Calculated properties

γ-titanium monohydride (space group P42/mmc), +1.5% biaxial strain in the (001) plane; PW91; density of states within about 0.2 eV of the Fermi level: 0.599 states/eV per atom; mean Fermi velocity: 2.463 10⁵ m/s; mean in-plane stress, positive in tension: 2.598 GPa
LuYCo4 (space group F-43m), +2% uniaxial strain along [110], other dimensions held; DFT (PBE); density of states within about 0.2 eV of the Fermi level: 1.124 states/eV per atom; spin polarisation near the Fermi level: -68.56 %; largest spin moment on one atom: 1.176 μB; energy relative to the unstrained cell: 2.974 meV/atom; uniaxial stress, positive in tension: 3.178 GPa
platinum titanium silicide Pt2TiSi (space group Pmc21); DFT (PBE); density of states within about 0.2 eV of the Fermi level: 0.591 states/eV per atom
Co-Ni-Sn compound CoNiSn2 (space group P-3m1); r2SCAN meta-GGA; density of states within about 0.2 eV of the Fermi level: 0.568 states/eV per atom; mean Fermi velocity: 6.031 10⁵ m/s
Li-Pt compound Li2Pt (space group P6/mmm); r2SCAN meta-GGA; density of states within about 0.2 eV of the Fermi level: 0.217 states/eV per atom; mean Fermi velocity: 8.671 10⁵ m/s
Li2RhGa (space group F-43m); rSCAN; density of states within about 0.2 eV of the Fermi level: 0.317 states/eV per atom; mean Fermi velocity: 8.116 10⁵ m/s
SnSi7 (space group P3m1), +1% biaxial strain in the (0001) plane; rev-vdW-DF2; density of states within about 0.2 eV of the Fermi level: 0.076 states/eV per atom
Pd-Fe compound PdFe (space group C2/m); DFT (PBE); density of states within about 0.2 eV of the Fermi level: 0.657 states/eV per atom; mean Fermi velocity: 3.828 10⁵ m/s; spin polarisation near the Fermi level: -59.70 %; largest spin moment on one atom: 2.898 μB [expt.: PdFe (P4/mmm): ordered moment = 3.01 μB (powder, for Fe, neutron diffraction at room temperature)]
ytterbium rhenium manganese antimonide YbReMnSb2 (space group P3m1); SCAN (remark: doubtful; 4f moments left out); density of states within about 0.2 eV of the Fermi level: 0.566 states/eV per atom; spin polarisation near the Fermi level: 45.02 %; largest spin moment on one atom: 3.286 μB
ZrSi (zirconium monosilicide) (space group Fm-3m); WC; density of states within about 0.2 eV of the Fermi level: 0.255 states/eV per atom; mean Fermi velocity: 4.371 10⁵ m/s
cubic double perovskite MnMoO6Sr2 (space group Fm-3m); DFT-LDA; density of states within about 0.2 eV of the Fermi level: 0.328 states/eV per atom; spin polarisation near the Fermi level: 9.61 %; largest spin moment on one atom: 3.338 μB [expt.: MnMoO6Sr2 (P21/c): ordered moment = 4.17 μB (for Mn, 1.8 K, neutron powder diffraction)]
SSeSn (space group P-6m2); DFT-LDA; density of states within about 0.2 eV of the Fermi level: 0.425 states/eV per atom
PtNiSi (space group F-43m), at 10 GPa; DFT (PBEsol); density of states within about 0.2 eV of the Fermi level: 0.561 states/eV per atom; mean Fermi velocity: 7.089 10⁵ m/s
zirconium vanadium nitride ZrVN2 (space group Pmmn); r2SCAN meta-GGA; density of states within about 0.2 eV of the Fermi level: 0.487 states/eV per atom
Ti-Mo-Cu compound Ti2MoCu3 (space group P3m1), at 15 GPa; DFT (PBEsol); density of states within about 0.2 eV of the Fermi level: 0.892 states/eV per atom
Se5Sn3Te (space group P3m1); optB86b-vdW; density of states within about 0.2 eV of the Fermi level: 0.189 states/eV per atom
tungsten vanadium nitride WVN2 (space group P63/mmc); DFT-LDA; density of states within about 0.2 eV of the Fermi level: 0.274 states/eV per atom
alpha-O4Sr2V (space group I4/mmm), +1.5% biaxial strain in the (110) plane; vdW-DF-cx; density of states within about 0.2 eV of the Fermi level: 0.315 states/eV per atom; spin polarisation near the Fermi level: 83.39 %; largest spin moment on one atom: 0.762 μB
GeSn2 (space group I-4m2); r2SCAN+rVV10 (remark: doubtful); density of states within about 0.2 eV of the Fermi level: 0.034 states/eV per atom
Nb-W compound NbW (space group Pm-3m); DFT (PBEsol); density of states within about 0.2 eV of the Fermi level: 0.609 states/eV per atom; mean Fermi velocity: 7.919 10⁵ m/s
ordered Ge0.125Si0.875 (space group R3), +2.25% shear strain between [1-100] and [0001]; DFT (PBEsol); density of states within about 0.2 eV of the Fermi level: 0.129 states/eV per atom; energy relative to the unstrained cell: 1.774 meV/atom; shear stress: 1.357 GPa
lead silicide PbSi (space group P3m1); DFT (PBE); density of states within about 0.2 eV of the Fermi level: 0.407 states/eV per atom
Pt-Al compound PtAl (space group P3m1); DFT-LDA; density of states within about 0.2 eV of the Fermi level: 0.387 states/eV per atom
C3Si5 (space group R3m); DFT (PBEsol); density of states within about 0.2 eV of the Fermi level: 0.199 states/eV per atom